With PBEsol, we obtain for Cd3SnTe3S (Cm) (on the lattice of Pb3SnTe3S) a calculated direct band gap of 0.454 eV.
Calculations on C22H14N2O2S (C2/c) (+1.6% biaxial strain in the (100) plane, other dimensions held) with LDA yield a calculated direct band gap of 1.624 eV.
With r2SCANh, we obtain for triclinic disilver dimolybdate (+2% biaxial strain in the (100) plane, other dimensions held) a calculated direct band gap of 3.299 eV. As measured, unstrained Ag2Mo2O7 (P-1) has a smallest direct gap of 2.71 eV (diffuse reflectance).
With HSE06, we obtain for Sr2TaNO3 (Immm) a calculated direct band gap of 1.791 eV and a directionally averaged hole effective mass (harmonic mean) of 0.367 mₑ.
With HSE12s, we obtain for Li2CdSiTe4 (I-42m) a calculated direct band gap of 2.117 eV.
With LDA, we obtain for AgCuCdSiTe4 (I-4) (+1.6% biaxial strain in the (001) plane) a calculated direct band gap of 0.148 eV.
With HSE06, we obtain for GaIn5As3Sb3 (Pmm2) a calculated direct band gap of 0.200 eV.
With evGW0@r2SCAN, we obtain for BClBrI (P2_1/m) (+1% biaxial strain in the (010) plane) a calculated direct band gap of 6.924 eV.
Calculations on Mg2SnS4 (Cmc2_1) with r2SCAN0 yield a calculated direct band gap of 3.022 eV. In the lab, Mg2SnS4 (orthorhombic, Pnma) shows a band gap of 2.05 eV (approximate).
Calculations on InYAl2N4 (P3m1) (+3% biaxial strain in the (0001) plane, other dimensions held) with evGW@r2SCAN yield a calculated direct band gap of 2.426 eV.
Calculations on chalcopyrite zinc silicon diphosphide (-2.4% biaxial strain in the (110) plane) with revPBE0 yield a calculated direct band gap of 2.380 eV. When unstrained ZnSiP2 (chalcopyrite, I-42d) is measured, the smallest direct gap is 2.96 eV (298 K, at Gamma).
Calculations on argon (Ar) (Im-3m) (at 2 GPa) with LDA yield a calculated direct band gap of 8.325 eV. Experimentally, Ar (Fm-3m) at ambient pressure has a band gap of 14.2 eV (exciton series limit in absorption and reflection).
Calculations on SNF3 (Pnma) (at 6 GPa) with rev-vdW-DF2 yield a calculated direct band gap of 3.785 eV.
Calculations on Ga3BP4 (I-42m) with HSE06 yield a calculated direct band gap of 1.958 eV.
Calculations on Cd3Hg2Se2Te3 (Cm) (+1.6% biaxial strain in the (001) plane) with HSEsol yield a calculated direct band gap of 0.180 eV.
With LDA, we obtain for Ba3W2O9 (R-3m) (at 6 GPa) a calculated direct band gap of 2.747 eV.
Calculations on Al5InP2As4 (P3m1) (+1% uniaxial strain along [1-100]) with evGW@r2SCAN yield a calculated direct band gap of 2.134 eV.
Calculations on H3GaNF3 (Aem2) (+1.5% biaxial strain in the (010) plane) with GLLB-SC yield a calculated direct band gap of 9.059 eV.
Calculations on CrAl (Fd-3m) (-1.5% biaxial strain in the (110) plane) with PBEsol+SOC yield a calculated direct band gap of 0.537 eV.
With HSE06, we obtain for CsICl6 (R-3) a calculated direct band gap of 3.364 eV and an optical transition energy (median) of 5.852 eV.
With HSE06, we obtain for LiScSe2 (P3m1) a calculated direct band gap of 3.143 eV and a directionally averaged hole effective mass (harmonic mean) of 0.397 mₑ.
Calculations on Ca2BiTaO6 (Fm-3m) with MGGAC yield a calculated direct band gap of 2.221 eV.
Calculations on C8H6N2O2S4 (P-1) with rVV10 yield a calculated direct band gap of 1.103 eV.
With HSE06+D3, we obtain for CH5NO2 (Pc) (at 1 GPa) a calculated direct band gap of 6.528 eV.